First-principles data

1. PdTe3Se2 (P2/m): PET-OMAD-S (machine-learned potential) bulk elastic modulus 44 GPa
2. magnesium silicide (P-62m): DFT-PBEsol bulk elastic modulus 60 GPa; vs observed: Mg2Si (Fm-3m): bulk modulus 55 GPa
3. GeSn3S7Se (P3m1): rVV10 bulk elastic modulus 37 GPa
4. Co2Cr (Immm): DFT-PBEsol bulk elastic modulus 272 GPa
5. Al3AgAs2Te2 (P-4m2): DFT (r2SCAN) bulk elastic modulus 60 GPa
6. AuCuPd8 (Cmmm): DFT-PBEsol bulk elastic modulus 197 GPa
7. Ba2YAsO6 (Fm-3m): DFT-PBEsol bulk elastic modulus 151 GPa
8. Ca2AuSn (P4/mmm): DFT-PBEsol bulk elastic modulus 50 GPa
9. Cs2K2Mg4SbAs3 (I4mm): DFT-PBEsol bulk elastic modulus 22 GPa
10. FrCs3I4 (Cmmm): HSEsol bulk elastic modulus 10 GPa
11. MnPd5 (P-62m): DFT-PBEsol (remark: not the ground state) bulk elastic modulus 184 GPa
12. SrBa2S3 (P-3m1): rev-vdW-DF2 bulk elastic modulus 46 GPa
13. Zn2Ge (Fm-3m): HISS bulk elastic modulus 74 GPa
14. MgY2Al7 (P-4m2): PET-OMat-S (machine-learned potential) bulk elastic modulus 63 GPa
15. LiYAuIn (F-43m): DFT (LDA) bulk elastic modulus 93 GPa
16. Zn4Cd2TeSSe4 (P1): DFT (r2SCAN) bulk elastic modulus 59 GPa
17. Cu3Fe (P4/mmm): DFT-PBEsol bulk elastic modulus 167 GPa
18. TaHf2Si6 (C222): DFT-PBEsol bulk elastic modulus 164 GPa
19. CsK2InCl6 (R-3): DFT-PBEsol bulk elastic modulus 16 GPa
20. CoFeLaP2 (I-4m2): hybrid DFT (HSE06) bulk elastic modulus 142 GPa
21. PdRuSi2 (Pmc2_1): PET-OMat-S (machine-learned potential) bulk elastic modulus 181 GPa
22. AuWSe4 (P2/m): DFT-PBEsol bulk elastic modulus 34 GPa
23. Sn2HfS5Se (P3m1): r2SCAN+D3(BJ) bulk elastic modulus 36 GPa
24. Ti2GeN (P63/mmc): PET-OMat-S (machine-learned potential) bulk elastic modulus 159 GPa